Simulation summary

We ran r2SCAN+D3(BJ) on a BiCaBa<sub>2</sub>O<sub>6</sub>(11-20) slab (R-3, #148) (6.1 Å film) and found that its surface energy per unit area is 1.08 J m-2. We ran HISS on the (11-20) surface of Cd4ZnSSe4 (R3m) (4.2 Å film) and found that its calculated VBM–CBM gap is 3.26 eV. We ran r2SCAN on the (001) surface of CrBr2 (P42/mnm) (7.5 Å film) and found that its net spin moment is 1.33 μ_B/atom. We ran GAM on a La<sub>3</sub>As<sub>2</sub>S(100) slab (Immm, #71) (8.5 Å film) and found that its near-Fermi-level density of states (DOS, window half-width ≈ 0.2 eV) is 1.958 states/eV per atom. We ran PBEsol on a MnCaSb<sub>2</sub>(101) slab (P4/nmm, #129) (11.9 Å film) (remark: not the ground state) and found that its surface energy per unit area is 0.68 J m-2. We ran r2SCAN on a neutral Pd-on-Sc antisite (14-fold site) in Sc3PdAg2 (P4/mmm) (24-atom cell, from the pure elements) and found that its formation enthalpy is 0.22 eV. When Pb substituting for Al in In2AlBP4 (Amm2) (1 in 4) is calculated with HSE06 (remark: doubtful: it includes the strain energy of another functional's geometry), the energy of substitution is 2.86 eV. When SnSiGe<sub>2</sub> (C222, #21) is calculated with r2SCAN, the calculated widest band gap in the vicinity of the Fermi level is 0.594 eV and the calculated electronic gap between occupied and empty levels is 0.594 eV. When a PdY<sub>2</sub>Ge(100) slab (P2<sub>1</sub>/m, #11) (10.8 Å film) is calculated with LDA, the near-Fermi-level density of states (DOS, window half-width ≈ 0.2 eV) is 0.381 states/eV per atom. When neutral v<sub>Fe</sub> (site 1 of 3) in AlFeSc (Amm2, #38) (36-atom cell) is calculated with r2SCAN, the mean radial displacement of the defect's first coordination shell (positive outward) is 0.040 Å and the largest displacement of a host atom is 0.064 Å. We ran PBEsol on U<sub>2</sub>N<sub>2</sub>Te (I4/mmm, #139) and found that its volume is 18.1 Å³/atom. As measured, it has a volume of 19.73 Å³/atom (diffraction). When Nb14VSn (P4/mmm) is calculated with HSE06, the near-Fermi-level density of states (DOS, window half-width ≈ 0.4 eV) is 0.909 states/eV per atom. We ran LDA on a (001) thin film of Cr<sub>2</sub>W (about 13 Å thick, with V for the outermost Cr) and found that its near-Fermi-level density of states (DOS, window half-width ≈ 0.2 eV) is 1.053 states/eV per atom, its spin polarization around the Fermi energy is 5.25 % and its maximum spin magnetic moment on a single atom is 1.009 μ_B. We ran SOGGA on a Pt<sub>5</sub>Co(101) slab (P4/mmm, #123) (10.6 Å film) and found that its workfunction is 5.20 eV. We ran HSEsol+SOC on a (11-20) thin film of Cu<sub>2</sub>SrBaSi<sub>2</sub> (about 8 Å thick) (remark: doubtful: this k-mesh is coarse for a metal) and found that its workfunction is 3.24 eV. We ran PBEsol on Ga<sub>3</sub>Mo<sub>3</sub>B (Imm2, #44) (remark: doubtful: the cell and its end members may not have kept one structure) and found that its enthalpy of mixing ΔH<sub>mix</sub> from the Immm end members Mo<sub>3</sub>B<sub>4</sub> and Mo<sub>3</sub>Ga<sub>4</sub> is 250.6 meV per atom. When a CuNi<sub>3</sub>Y<sub>2</sub>(10-10) slab (P6<sub>3</sub>/mmc, #194) (4.4 Å film) is calculated with r2SCAN, the calculated VBM–CBM gap is 0.00 eV. When neutral Ni<sub>i</sub> in Al<sub>4</sub>NiIr<sub>3</sub>Y<sub>2</sub> (P-4m2, #115) (30-atom cell) is calculated with PBEsol (remark: doubtful: it relaxed to a cell whose proportions differ from the given one's by over 8%), the near-Fermi-level density of states (DOS, window half-width ≈ 0.4 eV) is 0.524 states/eV per atom. We ran LDA on Bi<sub>2</sub>Cs<sub>3</sub>Cl<sub>9</sub> (P321, #150) (remark: doubtful: it includes the strain energy of another functional's geometry) and found that its ΔH<sub>f</sub> is -1.64 eV/atom. We ran r2SCAN on neutral v<sub>Cl</sub> in AgCs<sub>2</sub>Cl (Cmcm, #63) (40-atom cell) and found that its total spin magnetic moment of the cell is 1 μ_B and its maximum spin magnetic moment on a single atom is 0.028 μ_B. We ran SevenNet-0+D3(BJ) (machine-learned potential) on VTa<sub>3</sub>N<sub>4</sub> (P-6m2, #187) (remark: without LO-TO splitting) and found that its highest-frequency Γ mode without LO–TO splitting is 604 1/cm. When a (0001) film of CrAl3 (about 9 Å thick, with Zn for the outermost Al) is calculated with PBEsol, the average nearest-neighbor distance is 2.630 Å, the thickness t measured between outermost atomic centres is 6.903 Å and the d<sub>NN</sub> between a substituted site and the rest of the film is 2.701 Å. We ran PBEsol+DMFT on an Al<sub>5</sub>Co<sub>4</sub>V(101) slab (P4/mmm, #123) (11.0 Å film) and found that its highest long-lived on-site d-electron moment in the paramagnetic (PM) phase is 1.065 μ_B, its maximum short-time (τ = 0) d-shell moment is 2.068 μ_B and its quasiparticle mass enhancement factor m*/m<sub>b</sub> is 2.358. When Sb<sub>4</sub>Se<sub>3</sub>Te<sub>3</sub> (Immm, #71) is calculated with r2SCAN, the volume is 29.4 Å³/atom. When neutral Ta<sub>Ti</sub> in SnTaTi<sub>2</sub> (P4/mmm, #123) (32-atom cell) is calculated with LDA, the near-Fermi-level density of states (DOS, window half-width ≈ 0.4 eV) is 0.833 states/eV per atom. When a (110) film of Ta2NbRu2Cu (about 8 Å thick, with Ir for the outermost Ru) is calculated with r2SCAN, the workfunction is 4.23 eV. When Al<sub>5</sub>Ni<sub>3</sub>PtRu (P4mm, #99) is calculated with PET-OMat-S (machine-learned potential) (remark: without LO-TO splitting), the highest-frequency Γ mode without LO–TO splitting is 386 1/cm. When In<sub>Mg</sub> in Au<sub>2</sub>YMg (P6<sub>3</sub>/mmc, #194) (1 in 8) is calculated with PET-OMat-S (machine-learned potential), the energy of substitution is 0.31 eV. We ran OFR2 on S substituting for O in zircon-type ScVO4 (I41/amd) (1 in 24) (remark: doubtful: it includes the strain energy of another functional's geometry) and found that its energy of substitution is 3.90 eV. When a sheet of LiCdI3 (C2/m) (2 layers) is calculated with r2SCAN+D3(BJ), the VBM depth below vacuum is 6.60 eV. When Mg<sub>Hf</sub> in HfSe<sub>3</sub> (P2<sub>1</sub>/m, #11) (25% Mg) is calculated with LDA, the calculated electronic gap between occupied and empty levels is 0.136 eV. When HfTiCu2Ge4 (P4mm) is calculated with MVS, the near-Fermi-level density of states (DOS, window half-width ≈ 0.4 eV) is 0.383 states/eV per atom.